First-principles data

r²SCAN+rVV10 gives Ba2N (space group R3m) a sliding energy barrier of 0.11 meV/Å² and a sliding energy barrier (higher value if there are two interlayer gaps) of 0.11 meV/Å². hybrid DFT (HSE06) predicts that NaTl4In5Se10 (space group I4/m) has a calculated Eg^SOC of 1.29 eV. hybrid DFT (HSE06) predicts that Y4Si2O7N2 (space group P21/c) has a calculated direct band gap of 5.03 eV. DFT (r2SCAN) gives Sc6Ta2C7 (space group P4332) a formation energy of -0.7 eV per atom. r²SCAN+rVV10 gives Li2TiCl6 (space group R-3) an elastic shear modulus of 12 GPa and a modulus of elasticity of 31 GPa. r²SCAN+U+rVV10 gives CuGeO3 (space group I41/amd) a density of 5.45 g/cm³. In experiments on CuGeO3 (Pmma), the density is 5.11 g/cm³. DFT (r2SCAN) gives CaMgHf2O6 (space group Pmc21) a volume of 12 Å3/atom. r²SCAN+rVV10 gives rock-salt ScSb a volume of 25 Å3/atom. As measured, it has a volume of 25.14 Å³/atom (diffraction). DFT (PBEsol) predicts that a LaTi3NbN5(001) slab (space group Pmmn) has a work function of 1.6 eV. DFT (r2SCAN) gives Ta4C3N (space group Pm-3m) a density of 14.63 g/cm³, an energy relative to competing phases of 81 meV atom⁻¹, an atomization energy per atom of 8.17 eV per atom and an electronic density of states at the Fermi level N(EF) of 0.33 per eV per atom. r²SCAN+rVV10 predicts that a tetragonal AgI(103) slab has a surface energy γ of 0.2 J m⁻². DFT (r2SCAN) predicts that a Ca3SnO(11-21) slab (space group P63/mmc) has a surface energy γ of 0.9 J m⁻². DFT (r2SCAN) predicts that CsY6Au14 (space group P4/mmm) has an E_surf for the lowest-energy termination of the most easily formed face of 0.08 J m⁻² and a Φ (lowest-energy face, lowest-energy termination) of 1.42 eV. r²SCAN+rVV10 predicts that Pb8Bi9Te9 (space group Amm2) (no spin) has a volume of 34 Å3/atom. r²SCAN+U predicts that KNi2O4 (space group R-3m) has a calculated bandgap energy of 0.3 eV. DFT (r2SCAN) gives a Ba2SrB2N4(100) slab (space group Fd-3m) a valence band maximum below the vacuum level of 1.6 eV. DFT (r2SCAN) predicts that LiCa3RuO6 (space group R-3c) has a largest local moment of 1.54 μ_B, a saturation magnetization of 0.00 T and a lowest energy among non-FM spin configurations, referenced to FM of -38 meV per magnetic atom. DFT (r2SCAN) gives Sc2SbSe (space group Fd-3m) a compression modulus of 77 GPa. a fit to the RPA's screening (on r²SCAN's bands) gives SnF2 (space group Pbcn) a screening parameter μ of 1.24 Å⁻¹. r²SCAN+rVV10 gives Sc3Ge6SbTe12 (space group P-1) a calculated direct band gap of 0.83 eV. DFT (r2SCAN) gives a Na3SrNb4O12(100) slab (space group Im-3) a work function of 2.3 eV. r²SCAN+rVV10 gives K2Zn13Te14 (space group P42/nmc) a volume of 29 Å3/atom. r²SCAN+rVV10 gives WSeS (space group P-3m1) a volume of 19 Å3/atom. DFT (r2SCAN) gives a BeGaAsTe(11-20) slab (space group R3m) a surface energy γ of 0.6 J m⁻².